Compound & Space group & Case & measured & Theory & Remark & Result \\
\hline
GeNi$_3$PdSi$_3$ & Pm, monoclinic & - & - & GGA-PBE & - & cell parameter a 5.367 Å; lattice parameter b 3.400 Å; c 5.850 Å; density 6.836 g/cm³; average nearest-neighbor distance 2.343 Å; β (conventional cell) 90.28 degrees \\
AgBP$_2$S$_6$ & - & 2D form, in-plane strain: -0.75%, biaxial & - & GGA-PBE & - & ionization energy 5.7 eV \\
MoSe$_6$Te$_2$W$_3$ & Pmm2, orthorhombic & +5.4% shear, axes [010] and [001] & - & PBE+D3(BJ) & - & average nearest-neighbor distance 2.559 Å; shortest W–X distance (X in the first shell) 2.516 Å; distance from tungsten to the furthest atom in its first coordination sphere 2.699 Å \\
As$_2$Hg$_2$Sr & P-3m1, trigonal & - & - & GGA-PBEsol & - & DOS near E$_F$ (about ±0.2 eV) 0.080 states/eV per atom \\
HfTaNi & Amm2 & - & - & GGA-PBE & - & E$_f$ -0.2 eV per atom \\
F$_2$HIn & P4/mmm, tetragonal & - & - & GGA-PBEsol & - & density 3.905 g/cm³; average nearest-neighbor distance 1.974 Å; cell parameter a 4.218 Å; c 3.677 Å; In-site bond length averaged over the 6 nearest neighbours 2.019 Å \\
Ge$_2$MgSb$_4$Sn & Cm, monoclinic & [010] axis strained uniaxially by +3% & - & DFT-LDA & doubtful & strain-induced change in total energy 6.738 meV/atom \\
IrP$_2$Zn & R3m, rhombohedral & - & - & GGA-PBEsol & - & DOS near E$_F$ (about ±0.2 eV) 0.402 states/eV per atom; mean carrier speed at the Fermi energy 6.144 10⁵ m/s \\
27R-CSi & - & +1% isotropic strain within the (0001) plane & unstrained CSi (6H, P63mc): hole mass = 1 m_e & r²SCAN & - & m$_h$* (harmonic average over directions) 0.595 m₀; strain-induced change in total energy 3.879 meV/atom; mean in-plane stress σ$_∥$ (positive = tensile) 6.005 GPa \\
GeSe & - & 2D form & - & GGA-PBEsol & - & cell parameter a 3.944 Å; lattice parameter b 4.069 Å; average nearest-neighbor distance 2.505 Å; out-of-plane distance between the outermost atoms 2.641 Å \\
PdTe2 & P-3m1 & at 4 GPa & PdTe2 (P-3m1) at ambient pressure: melting point = 1025 K & r²SCAN & - & DOS near E$_F$ (about ±0.2 eV) 0.453 states/eV per atom; mean carrier speed at the Fermi energy 7.113 10⁵ m/s; m.p. 1125 K \\
ordered Hg$_{0.25}$Zn$_{0.75}$S & P3m1, trigonal & +1.5% isotropic strain within the (0001) plane & - & GGA-PBE & - & m$_h$* (harmonic average over directions) 0.397 m₀; strain-induced change in total energy 3.284 meV/atom; mean in-plane stress σ$_∥$ (positive = tensile) 1.692 GPa \\
Ca$_2$CrMoO$_6$ & P4/mmm, tetragonal & - & - & PBE+U & - & magnetic moment per atom 0.0 μ_B/atom \\
Mo$_3$Ta & R-3m, rhombohedral & - & - & GGA-PBEsol & - & DOS near E$_F$ (about ±0.2 eV) 0.455 states/eV per atom; mean carrier speed at the Fermi energy 7.539 10⁵ m/s \\
Cd$_2$O$_4$SnZn & Pm, monoclinic & -1.2% isotropic strain within the (001) plane & - & MACE-MPA-0+D3(BJ) (machine-learned potential) & - & strain-induced change in total energy 1.508 meV/atom; mean in-plane stress σ$_∥$ (positive = tensile) -1.328 GPa \\
rock-salt ZrC & Fm-3m & - & - & GGA-PBE & - & DOS(E$_F$) 0.153 states/eV per atom; mean carrier speed at the Fermi energy 5.398 10⁵ m/s \\
ordered In$_{0.2}$Ga$_{0.8}$N & R3m, rhombohedral & - & - & GGA-PBE & - & cell volume per atom 13 Å³ per atom \\
B$_4$MnV & Pmmm, orthorhombic & +2.4% isotropic strain within the (100) plane & - & DFT-LDA & - & magnetic moment per atom 0.3 μ_B/atom \\
ordered Ga$_{0.6}$Al$_{0.4}$N & R3m, rhombohedral & biaxially strained by +1.5% in the (0001) plane, cell otherwise fixed & - & BLYP+D3(BJ) & - & m$_h$* (harmonic average over directions) 0.561 m₀ \\
O$_9$Pb$_3$Ti$_2$Zr & Pmm2, orthorhombic & -0.8% isotropic strain within the (001) plane & - & GGA-PBE & - & cell volume per atom 14 Å³ per atom \\
RbLaTiNbO6 & F-43m & with the lattice vectors of KLaTiNbO6 & - & GGA-PBEsol & - & DOS near E$_F$ (about ±0.2 eV) 0.209 states/eV per atom \\
Ge$_2$MoSi$_2$W & Cm, monoclinic & - & - & r²SCAN & - & shortest Si–X distance (X in the first shell) 2.608 Å; distance from silicon to the furthest atom in its first coordination sphere 2.738 Å \\
RuSi$_2$ & Fm-3m, cubic & in the CoSi$_2$ lattice & - & PET-OMAD-S (machine-learned potential) & - & Voigt–Reuss–Hill shear modulus 35.64 GPa; isotropic Young's modulus in the Voigt–Reuss–Hill (VRH) scheme 103.6 GPa; elastic constant C$_{11}$ 413.4 GPa; elastic constant C$_{12}$ 356.9 GPa; elastic constant C$_{44}$ 41.64 GPa \\
Bi$_2$Te$_3$ & Pnma, orthorhombic & - & Bi2Te3 (tetradymite, R-3m): density = 7.73 g/cm³ & PBE+D3(BJ) & - & density 8.019 g/cm³; average nearest-neighbor distance 3.009 Å; cell parameter a 12.49 Å; lattice parameter b 4.336 Å; c 12.25 Å; mean distance between the Te site and its first-shell neighbors 3.047 Å \\
O$_2$S$_2$Sr$_2$Ta & Imm2, orthorhombic & - & - & GGA-PBE & - & DOS near E$_F$ (about ±0.2 eV) 0.395 states/eV per atom \\
Cu$_5$NiSn$_2$ & Pmm2, orthorhombic & [001] axis strained uniaxially by +2.4% & - & r²SCAN & - & DOS near E$_F$ (about ±0.2 eV) 0.327 states/eV per atom; uniaxial stress σ (positive in tension) 2.269 GPa \\
ordered Al$_{0.6}$In$_{0.4}$N & R-3m, rhombohedral & in the Sc$_3$In$_2$N$_5$ lattice & - & GGA-PBE & - & elastic constant C$_{11}$ 101.1 GPa; elastic constant C$_{12}$ 160.2 GPa; elastic constant C$_{13}$ -1.85 GPa; elastic constant C$_{33}$ 297.6 GPa; elastic constant C$_{44}$ 44.49 GPa \\
h-BN & P6$_3$/mmc, hexagonal & [0001] axis strained uniaxially by +1% & - & non-SCC DFTB+LJ (tight binding) & - & electron effective mass m* 0.58 m₀ \\
AsGaInSb & P3m1, trigonal & - & - & PET-OMAD-S (machine-learned potential) & - & elastic constant C$_{44}$ 21.13 GPa \\
BrNa & Pm-3m, cubic & in the NaCl lattice & - & GGA-PBEsol & - & electron effective mass m* 0.27 m₀ \\
BN$_2$Sc & P3m1, trigonal & - & - & rev-vdW-DF2 & - & calculated band gap 0.0 eV \\
B3 AlP & - & +2.25% shear, axes [110] and [001] & - & DFT-LDA & - & strain-induced change in total energy 1.953 meV/atom; shear component of the stress tensor 1.385 GPa \\